First-principles data

black dioptase (copper(II) metasilicate) (R-3) by r2SCAN+U => heat of formation -2.16 eV per atom
Ruddlesden-Popper distrontium titanate by r2SCAN => heat of formation -3.35 eV per atom; vs measured: formation enthalpy = -2288 kJ/mol (298 K, Kubaschewski's thermochemical tables)
FeV3S4Cl4 (Cc) by r2SCAN+rVV10 => heat of formation -1.28 eV per atom
Sr₅O₃ (P-3) by r2SCAN => heat of formation -2.18 eV per atom